DFT results

| formula | symmetry | system | lab value | functional | result |
|---|---|---|---|---|---|
| MgCuO₂ | P4mm, #99 | at 16 GPa | - | rev-vdW-DF2 | density of states within about 0.4 eV of the Fermi energy 0.262 states/eV per atom |
| InN | - | - | a = 3.538, c = 5.704 Å (wurtzite, 295 K, synchrotron powder XRD), density = 6.78 g/cm³ (wurtzite) | DFT (PBEsol) | a 3.537 Å; unit-cell edge length c 5.714 Å; ρ 6.911 g/cc; average nearest-neighbour interatomic distance 2.156 Å |
| wurtzite InP | - | - | InP (P63mc): band gap = 1.42 eV (nanostructure, 300 K, photoluminescence) | DFT (PBEsol) | calculated direct band gap 0.429 eV |
| InAlO3 | C2/m | - | - | DFT (PBE) | d_min(Al–first shell) 1.766 Å; longest Al–X distance (X = first-shell neighbor) 1.815 Å |